At the GGA-PBEsol level, titanium(IV) oxide (TiO2) [P3221] (+0.75% biaxial strain in the (0001) plane) shows a computed E_gap of 3.37 eV. When unstrained TiO2 (anatase, I41/amd) is measured, the band gap is 3.2 eV. According to MACE-MPA-0 (machine-learned potential), Ti3Co3GeSi2 [P-6] has a frequency of the lowest Γ-point optical mode (negative values denote imaginary frequencies) of 96.61 cm-1. At the GGA-PBE level, Nd3Pr2Mn19B6 [P6/mmm] shows a formation energy from the elements of -0.09 eV per atom. According to PBE+D3(BJ), V2Hf2S7Se [P3m1] has a cell volume per atom of 19.3 Å^3/atom. According to GGA-PBE, FeCoB2 [I-4m2] has a net magnetic moment μ of 0.38 μB/atom. According to GGA-PBEsol, InBSb2 [R3m] (at 1.5 GPa) (remark: doubtful) has an average v_F of 4.988 10⁵ m/s. According to DFT-LDA, cubic vanadium(III) nitride has a N(E) within ~0.2 eV of E_F of 0.781 states/eV per atom and an average v_F of 4.552 10⁵ m/s. At the GGA-PBE level, Nb3B4 [Immm] (-2% biaxial strain in the (001) plane) shows a cell length a of 3.085 Å, a length of lattice vector b of 3.241 Å, a c-axis lattice parameter of 14.28 Å, a ρ of 7.487 g/cm3, a mean distance to the closest neighbouring atom of 2.058 Å and a shortest Nb nearest-neighbour distance of 2.366 Å. In the lab, Nb3B4 (Immm) shows a = 3.137, b = 3.305, c = 14.82 Å (diffraction, on the paper's own axes). In the lab, unstrained Nb3B4 (orthorhombic, Immm) shows a density of 7.28 g/cm³ (theoretical density from lattice).